First-principles data

Compound & Space group & System & expt. & Functional & Remark & Result \\
\hline
NiCo$_3$Si$_4$ & R3 & - & - & DFT-r2SCAN & - & electronic density of states near the Fermi level (within about 0.4 eV) 0.338 states/eV per atom \\
AlInO$_3$ & R32 & - & - & PBE+D3 & - & electron effective mass m* 0.27 m_0 \\
(11$\bar{2}$0)-oriented RuMo surface & P$\bar{6}$m2 & film thickness 8.3 Å & - & DFT (LDA) & - & workfunction 4.5 eV \\
(100)-oriented TiHfSr$_2$O$_6$ surface & I4/m & film thickness 11.3 Å & - & DFT-PBE & - & surface energy per unit area 1.0 J m-2 \\
BiSb3Te6 & Cm & (010) surface, 4.3 Å film & bulk BiSb3Te6 (alloy, R-3m): band gap 0.17 eV (FTIR absorption edge) & DFT-PBEsol & - & calculated lowest direct band-gap energy E$_{dir}$ 0.732 eV \\
C40 NbSi$_2$ & - & - & volume 14.60 Å³/atom (diffraction) & DFT-PBE & - & V/N 15 Å³ per atom \\
2H-WSe$_2$ & P6$_3$/mmc & neutral W vacancy ($\mathrm{V_{W}}$), cell size N$_{atoms}$ = 24 & - & DFT-PBE & doubtful: the moment doesn't fit the electron count, so bands are partly filled on this k-mesh & M$_{tot}$ per cell 0.750 Bohr magnetons; maximum local spin moment 0.104 Bohr magnetons \\
LiNaH$_4$O$_2$Cl$_2$ & Cmcm & - & - & DFT-PBE & doubtful: the cell and its end members may not have kept one structure & ΔH$_{mix}$ relative to LiH$_2$OCl (Cmcm) and NaH$_2$OCl (Cmcm) 4.324 meV atom⁻¹ \\